Calculated properties

DFT-LDA gives intermetallic MoAu in #59 a mean atomic volume of 16.0 Å³ per atom.
DFT-LDA gives the cobalt sulfide CoS in #216 a mean atomic volume of 14.3 Å³ per atom. In experiments on CoS (P63/mmc), the volume is 12.66 Å³/atom (diffraction).
r²SCAN gives RbAgInF6 in C2 a mean atomic volume of 19.2 Å³ per atom.
PET-MAD-S 1.6+D3(BJ) (machine-learned potential) predicts that Na2YScTe4 in P2/m has a mean atomic volume of 29.4 Å³ per atom.
HSE predicts that intermetallic BaMgCu in #129 has a mean atomic volume of 31.6 Å³ per atom.
DFT-LDA gives the cadmium silver tin telluride CdAg2SnTe4 in #121 a mean atomic volume of 32.3 Å³ per atom.
Stillinger-Weber (force field) gives Cd3SSeTe in #44 a mean atomic volume of 28.6 Å³ per atom.
r2SCAN+SOC gives intermetallic Ti4Ag in #139 a mean atomic volume of 17.2 Å³ per atom.
HSE predicts that intermetallic ZrNiCu in #107 has a mean atomic volume of 14.8 Å³ per atom.
optB88-vdW predicts that intermetallic Au2InSn3 in #115 has a mean atomic volume of 25.8 Å³ per atom.
CHGNet 0.3.0 (machine-learned potential) predicts that intermetallic W2NiAl3 in #166 ([0001] axis strained uniaxially by -4.5%) has a mean atomic volume of 14.0 Å³ per atom.
HSE predicts that the beryllium silver tin sulfide BeAg2SnS4 in #121 has a mean atomic volume of 21.2 Å³ per atom.
MACE-MPA-0 (machine-learned potential) predicts that BaTiP2O8 in P-3m1 has a mean atomic volume of 14.7 Å³ per atom.
HSE predicts that the barium cobalt silver carbide Ba2CoAgC in #123 (under 6 GPa) has a mean atomic volume of 22.6 Å³ per atom.
r2SCAN+SOC gives HfZrZnIn in I4/mmm (at 15 GPa) a mean atomic volume of 17.7 Å³ per atom.
PET-MAD-S 1.6 (machine-learned potential) predicts that Na3CuAgAuC6 in Cm has a mean atomic volume of 17.7 Å³ per atom.
MACE-MPA-0 (machine-learned potential) gives SiO2 in #14 ((100) plane strained biaxially by +0.75%) a mean atomic volume of 15.8 Å³ per atom. Experimentally, unstrained SiO2 (P3221) has a volume of 12.54 Å³/atom (diffraction).
r2SCAN+rVV10 predicts that Ba2Ir2CoRhB4 in #21 has a mean atomic volume of 16.8 Å³ per atom.
r²SCAN predicts that ordered Cd0.5Hg0.5Se0.5Te0.5 in #6 ([001] axis strained uniaxially by +1.6%) has a mean atomic volume of 32.3 Å³ per atom.
HSE predicts that the silver zinc tin sulfide Ag2ZnSnS4 in #121 has a mean atomic volume of 23.2 Å³ per atom.
GGA-PBEsol gives intermetallic TiCoPtAl in #119 a mean atomic volume of 13.4 Å³ per atom.
optPBE-vdW gives CsMg4PAs2 in #123 a mean atomic volume of 26.7 Å³ per atom.
r²SCAN predicts that intermetallic Ag2Au in #139 ((001) plane strained biaxially by +3%) has a mean atomic volume of 17.5 Å³ per atom.
HSE gives InTl2 in I4/mmm a mean atomic volume of 29.1 Å³ per atom.